{"formula": "MgCd3Se2Te2", "sg": "Amm2, no. 38", "xc": "HSE", "calculated smallest direct gap [eV]": 1.673}
{"formula": "TlInSeCl6", "sg": "I-4, no. 82", "case": "uniaxial ε_[001] = -2.4%, ε_⊥ = 0", "xc": "GW (G0W0 from r2SCAN)", "calculated smallest direct gap [eV]": 4.027}
{"formula": "scheelite-type CaWO4", "case": "uniaxial [001] strain of +1%", "xc": "RS-DDH", "calculated smallest direct gap [eV]": 6.736}
{"formula": "V2O5 (vanadium oxide)", "sg": "Fdd2, no. 43", "lab value": "V2O5 (Pmmn): smallest direct gap = 2.3 eV (powder, diffuse reflectance)", "xc": "HSE", "calculated smallest direct gap [eV]": 4.384}